We ran PBE0 on triclinic B6Mg5O14 [P-1] and found that its volume is 10 Å³/atom.
We ran LDA on cubic F6MgSn [Fm-3m] and found that its volume is 15 Å³/atom.
When chalcopyrite CuInTe2 is calculated with r2SCAN, the volume is 30 Å³/atom. When it is measured, the volume is 29.33 Å³/atom (diffraction).
We ran HSE06 on BaMnFe3O7 [Cc] and found that its volume is 13 Å³/atom.
When monoclinic O12Ra4Si3Ti [Pm] is calculated with HSE06, the volume is 16 Å³/atom.
When Sr2OsO5 [C2/c] is calculated with r2SCAN, the volume is 14 Å³/atom.
When hexagonal GdSi8Th2Yb [P6/mmm] is calculated with r2SCAN, the volume is 20 Å³/atom.
We ran PBE on orthorhombic B4C2Ta5 [Immm] and found that its volume is 11 Å³/atom.
When orthorhombic Cu2Ge3LaNi3 [Cmcm] is calculated with r2SCAN, the volume is 15 Å³/atom.
We ran r2SCAN+U on monoclinic Co3O5 [C2/c] and found that its volume is 8 Å³/atom.
When CaNiC2 [P1] is calculated with PBE, the volume is 13 Å³/atom.
We ran PBE on monoclinic Cl4Zr [P2/c] and found that its volume is 36 Å³/atom. In experiments on Cl4Zr (Pa-3), the volume is 27.48 Å³/atom (diffraction).